Computed values

m-HfO$_{2}$, (010) face, 10.3 Å thick layer by PBE0@PBE => ionisation energy 5.24 eV
3R-MoS2 (R3m), sheet, 5 layers by LDA (remark: doubtful) => ionisation energy 5.20 eV; vs expt.: MoS2 (2H monolayer, P63/mmc): ionisation energy = 6.02 eV (monolayer, UPS)
AlN (F-43m), (110) surface, 13.9 Å film by r2SCAN+rVV10 => ionisation energy 5.82 eV; vs expt.: AlN (P63mc): ionisation energy = 9.5 eV (air-exposed epitaxial film, unchanged after sputter and anneal, synchrotron ARUPS)
CsBiF6 (R-3), (11-20) surface, 8.2 Å film by PBE+D3(BJ) => ionisation energy 9.63 eV
orthorhombic GaAlInAs$_{3}$ (C222$_{1}$), (110) face, 16.5 Å thick layer by PBEsol => ionisation energy 4.73 eV
rhombohedral Bi$_{2}$O$_{3}$ (R$\bar{3}$c), (0001) face, 4.6 Å thick layer by HSE06@PBE => ionisation energy 5.27 eV
WMoS2Se2 (Cm), sheet, 1 layer by PBE+D3(BJ) => ionisation energy 5.44 eV
orthorhombic BiSbS$_{2}$I$_{2}$ (Pmc2$_{1}$), ultrathin sheet, 2 monolayers by PBE+D3(BJ) => ionisation energy 6.19 eV